Computed values

crystal; symmetry; case; theory; remark; result; experimental value
ScMgPt₂ intermetallic; P4/mmm; -; r2SCAN+rVV10; -; volume 16 Å³ per atom; -
Hg₃Ta₄O₁₂ (mercury tantalum oxide); R3m; -; r2SCAN; -; "density 8.59 g/cm³; energy above competing phases 63 meV/atom; cohesive energy 5.86 eV/atom"; -
W₂Be₂C₃ (tungsten beryllium carbide); P6₃/mmc; -; HSE06; -; volume 9 Å³ per atom; -
ordered BiTe₀.₅Se₀.₅; R3̄m; -; r2SCAN+rVV10; -; energy of formation -0.1 eV per atom; -
CuScSe₂ (copper scandium selenide); C2/m; -; r2SCAN; -; energy of formation -1.3 eV per atom; -
Ti₂Ta₈O (titanium tantalum oxide); C2/m; -; r2SCAN; -; "shear modulus 62 GPa; Young's modulus 167 GPa"; -
schiavinatoite (NbBO₄); -; -; HSE06; -; theoretical least direct gap 4.27 eV; -
ZrNb₈ intermetallic; I4/mmm; -; anisotropic Eliashberg theory in r2SCAN; -; superconducting temperature by anisotropic Eliashberg theory in r2SCAN 18.0 K; -
ordered Hf₀.₅Ti₀.₅SnO₃; R3; -; r2SCAN; -; "density 5.46 g/cm³; energy above competing phases 73 meV/atom; cohesive energy 6.09 eV/atom"; -
OsInGa2; P-421m; temperature: 300, bands: hse06, carriers: holes, doping: 19; strained cells' stresses (r2SCAN+rVV10); -; longitudinal modulus, as AMSET was given it 226 GPa; -
Sn₄As (tin arsenide); R3̄m; -; optB86b-vdW; -; volume 27 Å³ per atom; -
AuAlTe₂ (gold aluminum telluride); I4̄2d; -; r2SCAN+rVV10; with spin-orbit coupling; energy above competing phases 53 meV/atom; -
Zn₃GaAl₅ intermetallic; P3m1; -; r2SCAN with the coupling to phonons; -; Sommerfeld coefficient γ in r2SCAN 9.37 mJ/(mol K²); -
Ti₂TaS₆ (titanium tantalum sulfide); P3̄1m; -; r2SCAN with the coupling to phonons; -; Sommerfeld coefficient γ in r2SCAN 12.89 mJ/(mol K²); -
MnFeCo₄ intermetallic; P3m1; -; r2SCAN; -; "shear modulus 107 GPa; Young's modulus 269 GPa"; -
Dy5S7; C2/m; -; r2SCAN+rVV10; -; "spin polarisation of the current, negative for the minority spin 0.00 %; root-mean-square Fermi velocity 6.29 10⁵ m/s; lowest plasma frequency of any direction 0.99 eV; resistivity times mean free path 63.3 10⁻¹⁶ Ω m²; resistivity times mean free path, along the best axis 28.4 10⁻¹⁶ Ω m²; resistivity times mean free path, along the worst axis 280.0 10⁻¹⁶ Ω m²"; -
ordered CdSe₀.₅S₀.₅; Pmc2₁; -; r2SCAN; -; "lattice thermal conductivity along a at 300 K by the Boltzmann equation in r2SCAN 7.63 W/(m K); lattice thermal conductivity along b at 300 K by the Boltzmann equation in r2SCAN 6.91 W/(m K); lattice thermal conductivity along c at 300 K by the Boltzmann equation in r2SCAN 7.99 W/(m K); free path beyond which half of the heat is carried at 300 K by the Boltzmann equation in r2SCAN 235.0 nm; mean lattice thermal conductivity with one isotope of each element at 300 K by the Boltzmann equation in r2SCAN 7.64 W/(m K); share of the heat-carrying phonons' scattering that is by four-phonon collisions at 300 K by the Boltzmann equation in r2SCAN 35.5 %"; -
SrAlSn intermetallic; P6₃mc; -; LDA; -; volume 27 Å³ per atom; -
Li₂Ti₃Pd₂AuIn₃; I4̄m2; -; HSEsol; -; net moment 0.0 μB per atom; -
Y₃GaTe₆ (yttrium gallium telluride); Cmc2₁; (2 2 1) face; r2SCAN; -; surface energy 0.4 J/m²; -
LiY₃S₄ (lithium yttrium sulfide); Pm3̄m; -; r2SCAN; -; energy of formation -2.2 eV per atom; -
Zr₃Ti₅Re intermetallic; P1; (1 1 0) face; r2SCAN; -; surface energy 2.0 J/m²; -
lanthanum(III) molybdate; C2/c; -; HSE06; -; theoretical band gap 5.3 eV; band gap 3.6 eV (crystalline La2Mo3O12 with isolated MoO4 tetrahedra, powder, diffuse reflectance)
HfNb₄Cu₂ intermetallic; I4mm; -; r2SCAN; -; energy of formation 0.0 eV per atom; -
Cr₃TcB₈ (chromium technetium boride); Pm; -; PBEsol; -; net moment 0.0 μB per atom; -
TiSnO₃ (titanium tin oxide); I4/m; -; HSE06 with spin-orbit coupling where it matters, averaged at 300 K; -; mean hole mass in HSE06 0.86 mₑ; -
YNbB₄ (yttrium niobium boride); P6/mmm; (112̄8) face; r2SCAN; -; work function 3.5 eV; -
ErOI; P4/ncc; -; HSE06; 4f levels left out; theoretical least direct gap 4.47 eV; -
NaY3Se4; I4/mmm; -; r2SCAN; -; net moment 0.0 μB per atom; -
TiV₆O₈ (titanium vanadium oxide); I4̄2m; -; r2SCAN+U; -; volume 11 Å³ per atom; -
LaCuSi3; I4mm; -; PBEsol; -; bulk modulus 104 GPa; -
Li₂Ti₄O₉ (lithium titanium oxide); P3̄c1; gap: HSE06, wavelength: 365, pitch: 164, height: 292; an index that was given by hand; with an index that was given by hand; "efficiency of a flat lens's zone at 365 nm 90 %; film's refractive index n at 365 nm 2.60; film's extinction coefficient k at 365 nm 0.00"; -